Calculated properties

At the PBE level, NbVO4 in Cmmm (+1% uniaxial strain along [010]) shows a V/N of 11.2 Å^3/atom. At the r²SCAN level, a free-standing 2D crystal of SbInSeTe2 shows a computed band gap of 0.76 eV. According to LDA, silver thioarsenite in C2/c (-2% uniaxial strain along [001]) has a hole conductivity effective mass (directional harmonic mean) of 0.823 m_0. According to LDA, double perovskite barium iron molybdate (at 4 GPa) has a magnetization M of 0.40 μB/atom. In the lab, Ba2FeMoO6 (Fm-3m) at ambient pressure shows a saturation moment per atom of 0.37 μB (polycrystal, 8 K, SQUID magnetometry). According to PBE, Sn8AuSb in C222 (+4.5% biaxial strain in the (100) plane, other dimensions held) (remark: doubtful) has a density of states within about 0.2 eV of the Fermi energy of 0.548 states/eV per atom and a strain energy E_s of 30.40 meV/atom. At the PBEsol level, GaInP2 in P3m1 shows an a-axis lattice constant of 3.987 Å, a unit cell dimension c of 6.594 Å, a density ρ of 4.509 g cm⁻³ and a mean distance to the closest neighbouring atom of 2.406 Å. At the r²SCAN level, NiCo4Ge in P-6m2 shows an a-axis lattice constant of 3.988 Å, a unit cell dimension c of 4.919 Å, a density ρ of 8.999 g cm⁻³, a mean distance to the closest neighbouring atom of 2.328 Å, a min. Co–1NN distance of 2.302 Å and a maximum first-shell Co–neighbour separation r_max of 2.629 Å. At the MACE-MPA-0 (machine-learned potential) level, TaZrCSi in R3m shows a V/N of 15.0 Å^3/atom. According to PBE, SnTi2O6 in C222 (remark: doubtful) has a hole conductivity effective mass (directional harmonic mean) of 2.701 m_0. At the PBEsol level, In3Br2I in P-6m2 shows a computed band gap of 0.72 eV. At the LDA level, NaCl-type cesium fluoride shows a hole conductivity effective mass (directional harmonic mean) of 1.571 m_0. At the PBE level, Ge3HfF10 in Pmmm (on the lattice of Sn3HfF10) shows a mean distance to the closest neighbouring atom of 2.302 Å and a mean distance between the Ge site and its first-shell neighbors of 2.713 Å. At the r²SCAN level, manganese metastannate in R3c (at 2.5 GPa) shows a highest spin magnetic moment among all atomic sites of 4.514 Bohr magnetons. According to PBEsol, VTaN2 in P-6m2 (-1% biaxial strain in the (0001) plane) has a computed band gap of 0.00 eV. At the vdW-DF-C09 level, SnPbO2 in P4/nmm shows a hole conductivity effective mass (directional harmonic mean) of 2.101 m_0, a Voigt–Reuss–Hill shear modulus of 17.71 GPa, a Young's modulus (Voigt–Reuss–Hill average) of 45.47 GPa, an elastic tensor component C11 of 79.55 GPa and an elastic tensor component C12 of 73.85 GPa. At the PBE level, Ni6CoMn in P4/mmm shows an elastic tensor component C13 of 147.8 GPa, an elastic tensor component C33 of 271.4 GPa, an elastic tensor component C44 of 131.1 GPa and a highest spin magnetic moment among all atomic sites of 3.297 Bohr magnetons. At the LDA level, TaBiCa2O6 in I4/m (at 4 GPa) shows a ΔV/V of -2.540 %. At the PW91 level, AlInAsP in Pmm2 shows a computed band gap of 1.07 eV. According to PET-MAD-S 1.6 (machine-learned potential), Zn2STe in P3m1 (-0.75% uniaxial strain along [1-100]) has a V/N of 23.8 Å^3/atom. At the PBEsol level, monoclinic RbTaO3 in C2/m shows a min. O–1NN distance of 1.824 Å and a maximum first-shell O–neighbour separation r_max of 2.064 Å. At the LDA level, ReMoTe4 in P-6m2 shows a V/N of 24.0 Å^3/atom. According to PBE, Ni11TiLu in Imm2 has a formation energy from the elements of -0.26 eV atom⁻¹. According to PBEsol, Ni3Co in R-3m has a magnetization M of 0.85 μB/atom. When Ni3Co (Fm-3m) is measured, the saturation moment per atom is 0.9 μB (extrapolated to 0 K and infinite field, magnetic induction). According to LDA, HgCu2O4 in I41/amd (remark: doubtful: the gap is so narrow that the bands may be inverted) has a hole conductivity effective mass (directional harmonic mean) of 1.351 m_0. According to r²SCAN, WHfO4 in Pc (+1% uniaxial strain along [001]) has a density of states within about 0.4 eV of the Fermi energy of 0.325 states/eV per atom. According to PBEsol, ZnMg3O4 in R-3m (+0.5% uniaxial strain along [0001]) has a computed minimum vertical band gap of 3.247 eV. According to LDA, Mo5W3N8 in Pmm2 (Pmm2 order with 56% unlike pairs) has a computed band gap of 0.00 eV. According to r²SCAN, erbium niobate in I-4m2 (+4.5% biaxial strain in the (001) plane) has a magnetization M of 0.50 μB/atom. According to BLYP, PbFe2 in P63/mmc has a magnetization M of 1.49 μB/atom. According to PBE, CoMn3O4 in R-3m (remark: doubtful: it includes the strain energy of another functional's geometry) has a formation energy from the elements of -1.09 eV atom⁻¹. At the LDA level, cesium chloride in Pm-3m (-4.5% biaxial strain in the (110) plane) (remark: without LO-TO splitting) shows a highest Γ-point phonon frequency of 161 cm^-1. Experiment gives CsCl (Pm-3m) a highest zone-centre phonon of 101 cm⁻¹ (film, far-infrared transmission). According to MACE-MPA-0 (machine-learned potential), Zr2CP in P4/mmm has an elastic tensor component C44 of 80.00 GPa, a ν_H of 0.221, an isotropic aggregate V_P of 7.082 km s⁻¹, a polycrystalline shear wave velocity of 4.241 km s⁻¹ and a Debye temperature from elastic wave velocities of 555.9 K.